{"formula": "α-AgGaO₂", "xc": "PBE", "formation energy [eV/atom]": -1.22}
{"formula": "D03 Fe₃Si", "xc": "r2SCANh", "formation energy [eV/atom]": -0.11, "lab value": "formation enthalpy = -93.72 kJ/mol"}
{"formula": "cubic CaB₆", "sg": "Pm3̄m", "xc": "BEEF-vdW", "volume [Å³/atom]": 10.2, "lab value": "volume = 10.17 Å³/atom (diffraction)"}
{"formula": "β-brass (CuZn)", "sg": "Pm3̄m", "xc": "HSE06+D3", "formation energy [eV/atom]": -0.13, "lab value": "formation enthalpy = -23.45 kJ/mol (β′, 298 K)"}
{"formula": "orthorhombic CsSCN", "sg": "Pnma", "xc": "PBE", "formation energy [eV/atom]": -0.46, "lab value": "formation enthalpy = -50 kcal/mol (298 K, thiocyanate)"}
{"formula": "spinel CuRh2S4", "sg": "Fd-3m", "xc": "BLYP", "formation energy [eV/atom]": -0.44}
{"formula": "tetragonal Rh₂TiSn", "sg": "I4/mmm", "xc": "OFR2", "volume [Å³/atom]": 15.3}
{"formula": "cubic BAs", "sg": "F4̄3m", "xc": "rev-vdW-DF2", "remark": "without LO-TO splitting", "highest zone-center phonon [cm-1]": 680, "lab value": "highest zone-centre phonon = 698 cm⁻¹ (zinc blende, single crystal, 294 K, Raman spectroscopy)"}
{"formula": "rhombohedral Na₂SrGeS₄", "sg": "R3c", "xc": "revPBE", "formation energy [eV/atom]": -1.15}
{"formula": "CsInTe2", "sg": "C2/c", "xc": "BEEF-vdW", "volume [Å³/atom]": 46.9, "lab value": "volume = 42.56 Å³/atom (293 K, diffraction)"}
{"formula": "hexagonal Nb₄AlC₃", "sg": "P6₃/mmc", "xc": "vdW-DF2", "lattice constant a [Å]": 3.210, "lattice constant c [Å]": 24.594, "lab value": "a = 3.12, c = 24.12 Å (MAX phase)"}
{"formula": "rock-salt TmTe", "sg": "Fm-3m", "case": "4f electrons in the valence", "xc": "revPBE", "volume [Å³/atom]": 32.3, "lab value": "volume = 31.82 Å³/atom (diffraction)"}
{"formula": "tetragonal CaC₂", "sg": "I4/mmm", "xc": "PBEsol", "lattice constant a [Å]": 3.819, "lattice constant c [Å]": 6.335, "lab value": "a = 3.88, c = 6.38 Å (C11)"}
{"formula": "mixed-valence perovskite CsAuCl₃", "xc": "B3LYP", "calculated band gap [eV]": 2.25}
{"formula": "monoclinic Na₂In₂GeS₆", "sg": "Cc", "case": "r2SCAN+rVV10 optimized structure", "xc": "HSE06 with spin-orbit coupling", "calculated least direct gap [eV]": 3.38, "lab value": "band gap = 3.17 eV (powder, 298 K, UV-vis diffuse reflectance)"}
{"formula": "monoclinic NbF₅", "sg": "C2/m", "xc": "RPBE", "remark": "it relaxed far from the starting structure", "calculated least direct gap [eV]": 4.89}
{"formula": "orthorhombic NiSO₄", "sg": "Cmcm", "xc": "LAK", "formation energy [eV/atom]": -1.54, "lab value": "formation enthalpy = -216 kcal/mol"}
{"formula": "rhombohedral Bi", "xc": "revPBE+D3", "longitudinal speed of sound [km/s]": 2.64, "transverse speed of sound [km/s]": 1.45, "Debye temperature [K]": 142, "lab value": "longitudinal speed of sound = 2.18 km/s (bulk (plate) velocity), transverse speed of sound = 1.1 km/s (293 K, isotropic solid), Debye temperature = 119 K (0 K)"}
{"formula": "huntite-type YAl₃(BO₃)₄", "xc": "RPBE", "lattice constant a [Å]": 9.419, "lattice constant c [Å]": 7.407, "lab value": "a = 9.288, c = 7.226 Å (huntite)"}
{"formula": "uvarovite garnet Ca₃Cr₂Si₃O₁₂", "xc": "r2SCAN+rVV10", "cohesive energy [eV per atom]": 6.29}
{"formula": "L12 CrPt₃", "xc": "PBEsol", "volume [Å³/atom]": 14.4, "lab value": "volume = 14.52 Å³/atom (diffraction)"}
{"formula": "monoclinic K₂SiO₃", "sg": "P2₁/c", "xc": "rVV10", "formation energy [eV/atom]": -2.46, "lab value": "K2SiO3 (orthorhombic): formation enthalpy = -1542 kJ/mol"}
{"formula": "monoclinic Bi₂MoO₆", "sg": "P2₁/c", "xc": "HSE06+D3", "remark": "D3 may have made this false", "electronic permittivity": 4.83}
{"formula": "sellaite (MgF₂)", "xc": "optB86b-vdW", "volume [Å³/atom]": 11.1, "lab value": "volume = 10.87 Å³/atom (diffraction)"}